Calculated properties

Calculations on alpha-quartz silicon(IV) oxide (P3221) (-1% biaxial strain parallel to (0001)) with r2SCAN+D4 yield a computed smallest direct gap of 6.940 eV. Experimentally, unstrained SiO2 (P42/mnm) has an optical gap of 8.75 eV (single crystal, 290 K, optical absorption threshold).

With HISS, we obtain for tetragonal CaAgSbO4 (I-4) (remark: doubtful: it relaxed to a cell whose proportions differ from the given one's by over 8%) a V/N of 19.8 Å3/atom.

With vdW-DF-cx, we obtain for orthorhombic ZnLi2Br2Cl2 (Cmm2) (remark: doubtful) a harmonic average of the effective mass of holes over crystal directions of 1.292 m_0.

With PET-OMAD-S (machine-learned potential), we obtain for orthorhombic Ga2InAuLa (Imm2) a lowest optical phonon frequency at Γ (imaginary shown as negative) of 38.90 1/cm.